{"formula": "trigonal As3GaN4", "sg": "P3m1", "xc": "DFT (LDA)", "calculated electronic band gap [eV]": 0.2}
{"formula": "germanium selenide", "case": "nanosheet, +3% biaxial strain in its plane", "xc": "DFT (PBEsol)", "lowest optical phonon frequency at Γ (imaginary shown as negative) [1/cm]": 70.18}
{"formula": "Au3CuSn4", "sg": "P2/m", "case": "-3% uniaxial strain along [001]", "xc": "PBEsol+D3(BJ)", "density of states within about 0.2 eV of the Fermi energy [states/eV per atom]": 0.323}
{"formula": "trigonal Al2C3N3Nb8", "sg": "P-3m1", "case": "+2.25% uniaxial strain along [0001], other dimensions held", "xc": "DFT (PBE)", "density of states within about 0.4 eV of the Fermi energy [states/eV per atom]": 0.416, "ΔE vs. the undeformed cell [meV/atom]": 6.769, "σ (uniaxial, tension positive) [GPa]": 7.475}
{"formula": "rhombohedral N5Ti2VZr2", "sg": "R3m", "xc": "PET-OMat-S (machine-learned potential)", "remark": "without LO-TO splitting", "maximum zone-center phonon frequency (no LO-TO splitting) [1/cm]": 561}
{"formula": "tetragonal MgSe2Zn", "sg": "P4/mmm", "case": "+6.75% shear strain between [110] and [001]", "xc": "DFT (PBEsol)", "remark": "doubtful", "density of states within about 0.2 eV of the Fermi energy [states/eV per atom]": 0.108}
{"formula": "tetragonal Si2Sn", "sg": "I-4m2", "case": "-1.6% biaxial strain in the (110) plane", "xc": "DFT (PBEsol)", "remark": "without LO-TO splitting", "maximum zone-center phonon frequency (no LO-TO splitting) [1/cm]": 441}
{"formula": "O3Sn2Zn", "case": "nanosheet, +2% biaxial strain in its plane", "xc": "DFT (PBEsol)", "calculated direct band gap [eV]": 2.192}
{"formula": "cubic AgCu2In", "sg": "F-43m", "case": "at 6 GPa", "xc": "DFT (PBEsol)", "density of states within about 0.2 eV of the Fermi energy [states/eV per atom]": 0.258, "Fermi-surface average of vF [10⁵ m/s]": 13.02}
{"formula": "PtSe4Sn", "case": "nanosheet, -1.2% uniaxial strain in its plane, at right angles to a shortest lattice vector", "xc": "PBE0@PBE", "calculated electronic band gap [eV]": 2.2}
{"formula": "orthorhombic CdO10Sn4Zn", "sg": "Amm2", "xc": "MACE-MPA-0 (machine-learned potential)", "cell volume per atom [Å³/atom]": 14}
{"formula": "HfS3SeSn", "case": "nanosheet", "xc": "DFT (r2SCAN)", "calculated electronic band gap [eV]": 0.3}
{"formula": "rocksalt indium nitride", "sg": "Fm-3m", "xc": "GFN1-xTB (tight binding)", "bulk modulus [GPa]": 124, "observed": "bulk modulus = 170 GPa"}
{"formula": "hexagonal AgAuO4Sc2", "sg": "P-6m2", "xc": "DFT (PBEsol)", "direction-averaged hole mass mh (harmonic mean) [m₀]": 0.539, "Voigt–Reuss–Hill shear modulus [GPa]": 41.73, "E_VRH [GPa]": 114.1, "single-crystal elastic constant C11 [GPa]": 210.9, "single-crystal elastic constant C12 [GPa]": 72.41}
{"formula": "Mg3Pd3As4", "sg": "P-43m", "case": "+1.6% uniaxial strain along [111], other dimensions held", "xc": "DFT (PBEsol)", "average distance from each atom to its closest neighbor [Å]": 2.557, "shortest bond length from Mg to its first coordination sphere [Å]": 2.786, "maximum first-shell bond length around magnesium [Å]": 2.999}
{"formula": "monoclinic S3Se3Sn8Te2", "sg": "Pm", "case": "on the lattice of Ge8S3Se3Te2", "xc": "revTPSS", "density of states within about 0.4 eV of the Fermi energy [states/eV per atom]": 0.105}
{"formula": "Au3Ni", "sg": "Pm-3m", "case": "on the lattice of Pt3Ni", "xc": "DFT (LDA)", "Fermi-surface average of vF [10⁵ m/s]": 6.493, "largest atomic spin magnetic moment [μB]": 0.000}
{"formula": "trigonal CHfN2Zr2", "sg": "P-3m1", "xc": "PET-OMat-S (machine-learned potential)", "enthalpy of formation [eV atom⁻¹]": -1.6}
{"formula": "InGaAl2O6", "sg": "R3", "xc": "MACE-MPA-0 (machine-learned potential)", "enthalpy of formation [eV atom⁻¹]": -2.5}
{"formula": "tetragonal strontium aluminum niobate", "sg": "P4/mmm", "xc": "r²SCAN+rVV10", "remark": "doubtful", "direction-averaged hole mass mh (harmonic mean) [m₀]": 1.270}
{"formula": "cubic AuMn", "sg": "Pm-3m", "case": "on the lattice of VMn", "xc": "DFT (LDA)", "DOS at the Fermi level [states/eV per atom]": 1.460, "Fermi-surface average of vF [10⁵ m/s]": 3.523, "spin polarisation near the Fermi level [%]": -18.22, "largest atomic spin magnetic moment [μB]": 2.073, "observed": "unstrained AuMn (phase not stated): ordered moment = 4.6 μB (for Mn, neutron diffraction)"}
{"formula": "orthorhombic lanthanum tantalate", "sg": "Cmc21", "case": "+3.6% biaxial strain in the (001) plane, other dimensions held", "xc": "DFT (PBEsol)", "average distance from each atom to its closest neighbor [Å]": 2.047, "shortest bond length from Ta to its first coordination sphere [Å]": 1.918, "maximum first-shell bond length around tantalum [Å]": 2.058}
{"formula": "trigonal AsB3NP", "sg": "P3m1", "xc": "DFT (r2SCAN)", "direction-averaged hole mass mh (harmonic mean) [m₀]": 0.268}
{"formula": "tetragonal NbO6Sr2Zr", "sg": "I4/m", "case": "+2.4% biaxial strain in the (100) plane, other dimensions held", "xc": "DFT (PBEsol)", "density of states within about 0.2 eV of the Fermi energy [states/eV per atom]": 0.254}